compound & space group & system & method & remark & result & experiment \\
\hline
AlSnTe3 & P-31m & +1% biaxial strain in the (0001) plane & rVV10 & - & strain energy per atom 1.894 meV/atom; ⟨σ$_{∥}$⟩ (tension positive) 0.893 GPa & - \\
KCaBiI6 & P312 & -0.8% biaxial strain in the (0001) plane & PBEsol & - & strain energy per atom 0.387 meV/atom; ⟨σ$_{∥}$⟩ (tension positive) -0.169 GPa & - \\
Sn2O3 & C2/m & - & r2SCAN+D3(BJ) & - & cell volume per atom 15.8 Å³ per atom & - \\
W$_{2}$TiMoSe$_{8}$ & Pmm2, no. 25 & [010]–[100] shear strain: +0.75% & rVV10 & - & softest optical mode frequency at q = 0 (negative if unstable) 20.38 cm-1 & - \\
aluminum orthoniobate (AlNbO$_{4}$) & Cmmm, no. 65 & - & LDA & - & E$_{f}$ -3.22 eV per atom & - \\
ordered BaGa$_{0.5}$Al$_{3.5}$ & P$\bar{4}$m2, no. 115 & - & HSE06 & doubtful & electronic density of states near the Fermi level (within about 0.2 eV) 0.164 states/eV per atom & - \\
L12 CrNi$_{3}$ & Pm$\bar{3}$m, no. 221 & +1% [001] uniaxial strain & WC & - & net magnetic moment μ 0.55 μB per atom & - \\
In3NSb2 & P3m1 & - & r2SCAN+D3(BJ)+SOC & - & cell volume per atom 27.6 Å³ per atom & - \\
B-tantalum(V) oxide & - & -1.5% biaxial strain in (001), no Poisson relaxation & PBEsol & - & strain energy per atom 6.000 meV/atom; ⟨σ$_{∥}$⟩ (tension positive) -5.499 GPa & - \\
Mn$_{2}$Fe$_{2}$PdNi & P2/m, no. 10 & - & HSE06 & without LO-TO splitting & top zone-centre optical mode 267 cm-1 & - \\
WCoPt & Imm2, no. 44 & +1% [010] uniaxial strain & HSE06 & - & electronic density of states near the Fermi level (within about 0.2 eV) 0.453 states/eV per atom; mean Fermi velocity ⟨v$_{F}$⟩ 6.695 10⁵ m/s; strain energy per atom 1.054 meV/atom; σ$_{uniaxial}$ (tensile > 0) 2.565 GPa & - \\
Mg$_{6}$TlGaN & F$\bar{4}$3m, no. 216 & - & PBEsol & - & cell volume per atom 18.4 Å³ per atom & - \\
cubic boron monophosphide & - & (111) plane strained biaxially by -1.2% & HSE06 & - & computed band gap 1.97 eV & unstrained BP (F-43m): band gap = 2.1 eV \\
NbIrPb & F$\bar{4}$3m, no. 216 & - & PBEsol & - & softest optical mode frequency at q = 0 (negative if unstable) 158.7 cm-1; Δn (n$_{e}$ − n$_{o}$) 0.000 & - \\
titanium disulphide (TiS$_{2}$) & I4$_{1}$/amd, no. 141 & - & r2SCAN+D3(BJ)-ATM & - & computed band gap 0.00 eV & TiS2 (C6 (CdI2 type), P-3m1): optical gap = 0.7 eV (298 K, near-stoichiometric, slightly Ti-rich) \\
europium disilicide (EuSi$_{2}$) & I4/mmm, no. 139 & - & PBEsol & without LO-TO splitting & top zone-centre optical mode 443 cm-1 & - \\
Fe$_{4}$Ga$_{4}$SiGe & C2/m, no. 12 & - & optB86b-vdW & not the ground state & net magnetic moment μ 0.59 μB per atom & - \\
InGaSb$_{2}$O$_{8}$ & P$\bar{1}$, no. 2 & - & r2SCAN+D3(BJ) & - & computed band gap 1.82 eV & - \\
iron thiochromite (FeCr$_{2}$S$_{4}$) & C2/m, no. 12 & - & r2SCAN & - & softest optical mode frequency at q = 0 (negative if unstable) 101.9 cm-1 & - \\
B2 MnPd & Pm$\bar{3}$m, no. 221 & (110) plane strained biaxially by -2% & mBEEF & not the ground state & computed band gap 0.00 eV & unstrained MnPd (P4/mmm): band gap = 0 eV (metallic, no gap) \\
GeSi$_{5}$ & Imm2, no. 44 & - & evGW0@PBEsol & - & computed E$_{g}$ (direct) 1.556 eV & - \\
Pt2CuAl & I4/mmm & - & HSE06 & without LO-TO splitting & top zone-centre optical mode 276 cm-1 & - \\
Th$_{2}$NAsO & P3m1, no. 156 & (0001) plane strained biaxially by +0.5% & r2SCAN+D3(BJ)-ATM & without LO-TO splitting & top zone-centre optical mode 494 cm-1 & - \\
MgCdHg$_{4}$Te$_{6}$ & P3m1, no. 156 & +1.5% biaxial strain in (0001), no Poisson relaxation & PBEsol & - & strain energy per atom 4.461 meV/atom; ⟨σ$_{∥}$⟩ (tension positive) 1.341 GPa & - \\
Mg$_{3}$Ta$_{2}$NbN$_{6}$ & C2/m, no. 12 & - & r2SCAN & - & E$_{f}$ -1.26 eV per atom & - \\
Mo2CrMn3 & R-3m & +1% biaxial strain in the (0001) plane & HSE06 & - & cell volume per atom 12.1 Å³ per atom & - \\
ordered ZnGa$_{0.5}$Al$_{0.5}$ & C2/m, no. 12 & under 8 GPa & PBEsol & - & cell volume per atom 14.2 Å³ per atom & - \\
MgIr$_{3}$ & Imm2, no. 44 & (001) plane strained biaxially by -2.25% & MS-B86bl & - & cell volume per atom 13.8 Å³ per atom & - \\
Ca$_{2}$ZnGa & Fm$\bar{3}$m, no. 225 & lattice fixed to that of Ca$_{2}$AuGa & r2SCAN & - & softest optical mode frequency at q = 0 (negative if unstable) 75.78 cm-1 & - \\
yttrium monoaluminate (YAlO$_{3}$) & Imma, no. 74 & - & SevenNet-0 (machine-learned potential) & - & incompressibility 182 GPa & YAlO3 (Pnma): bulk modulus = 200.4 GPa \\
Ga$_{2}$AlP$_{2}$As & Cm, no. 8 & +1.6% [100] uniaxial strain & DD-PBE0 & - & computed band gap 1.89 eV & - \\
Ti$_{3}$Mo$_{3}$Ge$_{2}$Si & P$\bar{6}$2m, no. 189 & - & TPSS & - & computed band gap 0.00 eV & - \\